DFT results

Compound  Symmetry  Case  Theory  Remark  Result  observed
TiZn2Al5  C2/m, #12  ε_biax = +1% in the (010) plane  HSE06  -  computed energy gap 0.00 eV  -
Al4Ru2CoCu  Amm2, #38  -  PET-OMat-S (machine-learned potential)  -  E_f -0.60 eV/atom  -
ZnS  P6_3mc, #186  P = 2.5 GPa  r2SCAN  -  computed energy gap 2.87 eV  ZnS (zincblende, F-43m) at ambient pressure: band gap 3.7 eV (300 K)
Co2Fe2PtNi3  I4mm, #107  -  PET-OMat-S (machine-learned potential)  without LO-TO splitting  top zone-centre optical mode 258 1/cm  -
Cr2S3Se  P3m1, #156  +1% (0001) biaxial strain, out-of-plane dimension fixed  HSE12  -  computed E_g (direct) 0.798 eV  -
C5H5BrClN  Pca2_1, #29  P = 1.5 GPa  HSE06+D3(BJ)  -  atomic volume 11.4 Å³ per atom  C5H5BrClN (Pca21) at ambient pressure: volume 12.89 Å³/atom (297 K, diffraction)
FeSi2  I4/mmm, #139  -  HSE06  -  total magnetic moment per atom 0.66 μB/atom  -
IrRh3Pt12  Imm2  -  LDA  doubtful: it includes the strain energy of another functional's geometry  E_f 0.36 eV/atom  -
MgSc2GeO6  P-6m2, #187  -  RPA@r2SCAN  -  E_f -2.96 eV/atom  -
Cr3NbHf2N6  P3m1, #156  P = 7.5 GPa  PBEsol  -  atomic volume 9.6 Å³ per atom  -
W2CrSe4Te2  P3m1, #156  P = 6 GPa  rev-vdW-DF2  -  atomic volume 20.1 Å³ per atom  -
TlGeP  P3m1  -  LDA  -  atomic volume 24.9 Å³ per atom  -
NaMnAs  P4/nmm, #129  P = 4.5 GPa  r2SCAN  doubtful: it relaxed to a cell whose proportions differ from the given one's by over 8%  bulk modulus K 47 GPa  -
Rb2GeBr3Cl2I  P1  -  LDA  -  directionally averaged hole effective mass (harmonic mean) 0.861 m_0  -
marcasite FeS2  Pnnm, #58  -  r2SCAN+rVV10  -  atomic volume 13.4 Å³ per atom  volume 13.61 Å³/atom (diffraction)
Ru3Ge  P6_3/mmc, #194  -  MACE-MPA-0 (machine-learned potential)  -  C44 41.25 GPa; ν (Hill average) 0.399; longitudinal acoustic velocity (polycrystalline average) 5.630 km s⁻¹; v_t (polycrystal) 2.305 km s⁻¹; Debye temperature from elastic wave velocities 321.9 K  -
Cs2La2TeSe3  P3m1, #156  ε_biax = +1% in the (11-20) plane  HSE06  -  ε_zz (z normal to the (11-20) plane) -0.662 %  -
MgSc3Se  Cmmm, #65  -  r2SCAN  -  theoretical density 3.174 g/cc; mean nearest-neighbour distance 2.715 angstrom; lattice parameter along the a axis 7.011 angstrom; unit-cell edge length b 14.09 angstrom; c 5.045 angstrom; mean bond length between the Se site and its 6 nearest neighbours 2.548 angstrom  -
Zr5N4  R-3m  -  r2SCAN  -  E_f -1.77 eV/atom  -
NaIO3  Pm-3m, #221  -  HSE06  -  computed energy gap 0.00 eV  -
GaAlBSb3  Cc, #9  P1 configuration, 71% heteroatomic pairs  PBEsol  -  E_f 0.11 eV/atom  -
Sn2V2SSe7  P3m1, #156  -  HSE06+D3(BJ)  -  total magnetic moment per atom 0.22 μB/atom  -
NiCu4  P42/m  -  EAM (force field)  -  atomic volume 11.7 Å³ per atom  -
Hf3ZrO8  P-4m2, #115  -  r2SCAN  -  computed E_g (direct) 4.956 eV  -
AlVCl4I2  C2/m, #12  -  r2SCAN+rVV10  -  mean bond length between the Al site and its 4 nearest neighbours 2.312 angstrom  -
Hg4Zn4SeSTe6  P1, #1  ε_biax = +1.2% in the (001) plane  PET-OMat-S (machine-learned potential)  -  atomic volume 31.5 Å³ per atom  -
ecandrewsite (ZnTiO3)  -  uniaxial strain ∥ [0001]: -1%  HSE06+BSE  -  lowest direct exciton binding energy 0.418 eV; E_opt (first bright exciton) 4.468 eV; n_BSE(589 nm) 2.399  -
AuS2TaO7  Cmcm, #63  -  evGW@r2SCAN  -  computed energy gap 4.04 eV  -
Nb3VSe10  Pm, #6  +2% (001) biaxial strain, out-of-plane dimension fixed  HSE06+D3(BJ)  -  computed energy gap 0.49 eV  -
TiCo7  P-6m2, #187  +1.5% (0001) biaxial strain, out-of-plane dimension fixed  PBEsol  doubtful  density of states within about 0.2 eV of the Fermi energy 1.093 states/eV per atom; degree of spin polarisation around E_F -58.93 %; max. atomic spin moment m_s 1.551 Bohr magnetons; strain energy 7.609 meV atom⁻¹; mean biaxial stress (tension positive) 7.285 GPa  -
RbKN6  I422, #97  -  r2SCAN  -  computed energy gap 4.61 eV  -
Na2H16SO12  P-1  +0.75% biaxial strain in the (001) plane  r2SCAN+D3(BJ)  -  computed E_g (direct) 5.926 eV  -